Computed values

crystal & space group & case & method & result & lab value \\
\hline
In4Se5 & Cmcm & - & r2SCAN+rVV10 & crystal density 5.39 g/cm³; formation energy with respect to competing phases 54 meV atom⁻¹; cohesive energy 3.29 eV per atom & - \\
Mn₃Pd₅CuPb & P4/mmm, tetragonal & - & r²SCAN & modulus of rigidity 57 GPa; Young's modulus 149 GPa & - \\
Re₃Ir₁₁Al₁₆ & Cmmm, orthorhombic & - & r²SCAN & ΔE_f -0.84 eV per atom & - \\
DyIn₃O₆ & Pcca, orthorhombic & - & r²SCAN & average volume per atom 13.6 Å3/atom & - \\
Lu3SiC & Cmcm & - & r²SCAN & average volume per atom 19.9 Å3/atom & - \\
B11 TiAg & - & - & r²SCAN & average volume per atom 17.1 Å3/atom & TiAg (P4/mmm): volume 17.17 Å³/atom (diffraction) \\
Ge₅O(AsO₄)₆ & R3̄c, rhombohedral & - & r2SCAN+rVV10 & crystal density 4.07 g/cm³; formation energy with respect to competing phases 35 meV atom⁻¹; cohesive energy 4.55 eV per atom & - \\
Sc3Pd2Pt6Sn4 & R-3m & - & r²SCAN & average volume per atom 18.2 Å3/atom & - \\
K₄Na₄Tl₃InAl₄F₂₄ & P4̄2m, tetragonal & - & r2SCAN+rVV10 & modulus of rigidity 28 GPa; Young's modulus 72 GPa & - \\
monoclinic Gd₂MoO₆ & - & - & r2SCAN+rVV10 & modulus of rigidity 57 GPa; Young's modulus 148 GPa & - \\
Tl₄Al₂SiTe₂S₅ & P1̄, triclinic & - & r2SCAN+rVV10 & average volume per atom 26.7 Å3/atom & - \\
NiTi2Te4 & C2/m & - & r²SCAN & average volume per atom 26.7 Å3/atom & - \\
Fe₄Ni₅Pt₃ & Pmmm, orthorhombic & - & r²SCAN & modulus of rigidity 89 GPa; Young's modulus 234 GPa & - \\
ZnPd(BO₃)₂ & R3̄, rhombohedral & - & HSE06 & calculated bandgap energy 3.33 eV & - \\
SrLaZnSbO₆ & P2₁, monoclinic & - & r²SCAN & average volume per atom 12.8 Å3/atom & - \\
Au₂Al₃Pb & P3̄m1, trigonal & (0001) face & r²SCAN & surface energy 0.26 J/m^2 & - \\
Pd₅RhTe₄ & P1, triclinic & - & r²SCAN & ΔE_f -0.35 eV per atom & - \\
Ti₃Os₂SnO & Fd3̄m, cubic & - & r²SCAN & K_0 219 GPa & - \\
SrIrO₄ & P2₁/c, monoclinic & - & r²SCAN & ΔE_f -1.65 eV per atom & - \\
Cu₃Mg₂SbO₆ & C2/m, monoclinic & (0 1 0) face & r²SCAN & IP 4.07 eV & - \\
KSc₂Ta₂N₅ & R3̄m, rhombohedral & - & r2SCAN+rVV10 & average volume per atom 11.9 Å3/atom & - \\
BaAgP & P6₃/mmc, hexagonal & - & r²SCAN & electronic contribution to the dielectric constant from r2SCAN 10.83 & - \\
Ba₂Ge₃SiO₁₀ & C2/m, monoclinic & - & HSE06 with spin-orbit coupling where it matters, at 300 K & conduction-band DOS effective mass from HSE06 0.37 m_0 & - \\
Ge₃TeSe₂ & P3m1, trigonal & - & r2SCAN+rVV10 & static relative permittivity ε_r screening a point charge 71.6 & - \\